DFT results

Calculations on La2Ir3Ga5 (space group Ibam) with DFT-r2SCAN yield a mean Bader charge (La) of 1.58 e, a mean Bader charge (Ir) of -1.33 e and a mean Bader charge (Ga) of 0.17 e.

Calculations on La3Rh2Cu2Si4 (space group Immm) with DFT-r2SCAN yield a volume of 19.6 Å³ per atom.

Calculations on ThVO4Cl (space group C2/m) with DFT-r2SCAN yield a mean Bader basin volume (Th) of 17.7 Å³, a mean Bader basin volume (V) of 7.6 Å³, a mean Bader basin volume (O) of 16.2 Å³ and a mean Bader basin volume (Cl) of 30.3 Å³.

With r²SCAN+rVV10, we obtain for C8H10N4 (space group P2_1/c) a volume of 8.1 Å³ per atom. Experimentally, it has a volume of 9.41 Å³/atom (293 K, diffraction).

With DFT-r2SCAN, we obtain for YNbC2 (space group Pnma) an interband ε2 (3 eV) of 11 and an interband ε2 (5 eV) of 8.9.

With r²SCAN+U, we obtain for Sr2LaFe3O9 (space group P-3m1) a largest spin moment within a sphere of 3.71 μB. Experiment gives Sr2LaFe3O9 (P-3c1) an ordered moment of 3.28 μB (for Fe, 5 K, neutron powder diffraction).

Calculations on RbLi6SbO6 (space group R-3m) with DFT-r2SCAN yield an electron density of states mass of 0.51 m_e, an effective density of conduction states at 300 K of 9e+18 per cm³, a distance to the next conduction band of 3.33 eV, a hole mass of 1.8 m_e, a hole density of states mass of 2.0 m_e and an effective density of valence states at 300 K of 7e+19 per cm³.

Calculations on HoPtSn (space group P-62m) with DFT-r2SCAN yield a formation energy of -1.20 eV per atom.